Calculated properties

Task: estimate the HSE06@PBE result for Ga3Al3As5Sb (Cm, #8) (biaxial ε∥ = +2%, (001) plane).
Answer: theoretical smallest direct gap 1.087 eV

Q: What does DFT-r2SCAN give for Pb3CdSn2Te6 (Cmmm)?
A: The energy of formation is -0.4 eV/atom.

Q: What does DFT-PBE give for SrBiCuS3 (Cmcm, #63)?
A: The density is 5.471 g/cm³, the mean distance to the nearest neighbour is 2.571 Å, the lattice constant a is 4.011 Å, the lattice constant b is 13.09 Å, the lattice constant c is 10.55 Å and the mean distance from the Bi site to its 6 nearest neighbours is 2.831 Å.

Q: What does PBE0@PBE give for SrC2-II (C2/c, #15)?
A: The theoretical band gap is 4.3 eV.

Q: What does RPBE give for Ca2TiPbO6 (P4/mmm, #123)?
A: The theoretical band gap is 0.7 eV.

Q: What does DFT-r2SCAN give for AgAl (Cmmm) (at 2.5 GPa)?
A: The longest distance from Ag to its first shell of neighbours is 2.877 Å and the change in volume is -2.433 %.

Q: What does DFT-PBE give for L12 TaCo3 (external pressure of 4.5 GPa)?
A: The volume is 12 Å³/atom.
Experimentally, TaCo3 (Pm-3m) at ambient pressure has a volume of 12.36 Å³/atom (diffraction).

Q: What does rev-vdW-DF2 give for Ca2BiTaO6 (Pmm2, #25)?
A: The volume is 16 Å³/atom.

Task: estimate the DFT-PBEsol result for Ru4Ir (Cm, #8).
Answer: volume 13 Å³/atom

Q: What does r2SCAN+rVV10 give for ScTaO4 (Pnc2)?
A: The mean electron mass is 1.43 m_e.

Q: What does DFT-PBE give for AlN (Fm-3m)?
A: The Poisson's ratio (Hill average) is 0.155, the longitudinal speed of sound in a polycrystal is 11.63 km/s, the transverse speed of sound in a polycrystal is 7.430 km/s and the elastic Debye temperature is 1191 K.
Experimentally, AlN (P63mc) has a longitudinal speed of sound of 10.92 km/s (single crystal, average of measured single-crystal elastic constants) and a transverse speed of sound of 6360 m/s. Experimentally, AlN (hexagonal, P63mc) has a Poisson's ratio of 0.25 (ceramic) and a Debye temperature of 950 K (from elastic constants, from polycrystalline elastic constants).

Q: What does PBE+D3 give for CuGaO2 (P3m1, #156) (external pressure of 4 GPa)?
A: The net moment is 0.0 μB/atom.